First-principles data

PET-OMat-S (machine-learned potential) gives Al2Ga2SbAs3 (Cmm2) a formation energy per atom of -0.32 eV atom⁻¹.
PBE predicts that a Bi atom occupying a Ca lattice site (Bi_Ca) in tetragonal Ca1 F4 Sr1 (P4/mmm) (1 of 4 replaced) has a ΔE_sub of 7.00 eV.
r²SCAN predicts that a two-dimensional crystal of monoclinic In1 S2 Se2 Ta1 (Pm) (layer count 3) (remark: doubtful: the smearing may have much effect on the result) has an E_vac − E_CBM of 5.73 eV.
PBEsol predicts that the (001) surface of MnP-type molybdenum monoarsenide (12.8 Å thick) has a surface energy per unit area of 2.06 J m⁻².
LDA gives α-tin monoxide (P4/nmm) a V/N of 16.7 Å³ per atom. Experimentally, it has a volume of 17.46 Å³/atom (diffraction).
SevenNet-l3i5 (machine-learned potential) predicts that the (010) surface of orthorhombic disilicon dinitride oxide (Cmc21) (11.0 Å thick) has a surface energy per unit area of 2.08 J m⁻².
PBEsol gives a two-dimensional crystal of H1 Si3 (F substituted for the outermost H atoms) an ionisation energy of 6.29 eV.
PBEsol predicts that a neutral Si vacancy in Si4Sn3Ge (P-43m) (32-atom cell) has a D(E) averaged from about 0.4 eV below to about 0.4 eV above EF of 0.223 states/eV per atom.
revPBE gives the (100) surface of orthorhombic Ge1 Pd2 Si1 (Pmn21) (5.2 Å thick) (remark: doubtful: it includes the strain energy of another functional's geometry) a surface energy per unit area of 1.12 J m⁻².
LDA gives ZrGa2 (Cmmm) a D(E) averaged from about 0.2 eV below to about 0.2 eV above EF of 0.347 states/eV per atom.
PET-OMat-S (machine-learned potential) predicts that tetragonal Hf1 N3 Nb1 Zr1 (I4mm) has an arithmetic mean of the Voigt and Reuss shear moduli of 124.5 GPa, a Hill Young's modulus EH of 322.5 GPa, an elastic stiffness coefficient c11 of 445.6 GPa, an elastic stiffness coefficient c12 of 244.2 GPa, an elastic stiffness coefficient c13 of 115.5 GPa and an elastic stiffness coefficient c33 of 516.2 GPa.
PBEsol predicts that orthorhombic Cu3 Zn2 (Immm) (remark: doubtful: it includes the strain energy of another functional's geometry) has a formation energy per atom of -0.08 eV atom⁻¹.
PW91 gives a S atom occupying a Se lattice site (S_Se) in a sheet of Sb2 Se1 Te2 (1 of 7 replaced) (remark: doubtful) an ionisation energy of 5.10 eV.
HSEsol gives a sheet of Sb4SeTe5 (P2/m) (1 layer) a theoretical lowest direct bandgap of 1.206 eV.
HSE06@PBE predicts that the (11-20) surface of AlBNP (P3m1) (6.3 Å film) has an E_vac − E_CBM of 2.98 eV.
rev-vdW-DF2 predicts that a neutral Li interstitial in Ge3Si (R-3m) (32-atom cell) has a theoretical HOMO-LUMO energy gap ΔEHL of 0.000 eV.